First-principles data

When the (100) face of Au$_4$BaLa (I$\bar{4}$m2, tetragonal) (film thickness 4.2 Å) is calculated with HSE06, the calculated band-gap energy is 0.00 eV.
When ordered LaAgSi$_{0.5}$Sn$_{0.5}$ (P3m1, trigonal) is calculated with HSE06, the calculated band-gap energy is 0.00 eV.
We ran PBEsol on Nb$_5$Se$_4$ (I4/m, tetragonal) and found that its calculated band-gap energy is 0.00 eV. In experiments on it, the band gap is 0 eV (a metal, no gap).
When the (101) face of NbRu$_5$Ta$_2$Ti$_2$ (P4/mmm, tetragonal) (film thickness 12.0 Å) is calculated with HISS, the calculated band-gap energy is 0.00 eV.